First-principles data

1. ordered Ga0.5ScAl0.5BN3 (Cm), uniaxially strained by +2% along [100]: PBE volume 10.6 Å³/atom
2. BaAu5 (P6/mmm), +3% uniaxial strain along [1-100]: r2SCAN volume 22.4 Å³/atom [lab value: unstrained BaAu5 (P6/mmm): volume = 21.23 Å³/atom (diffraction)]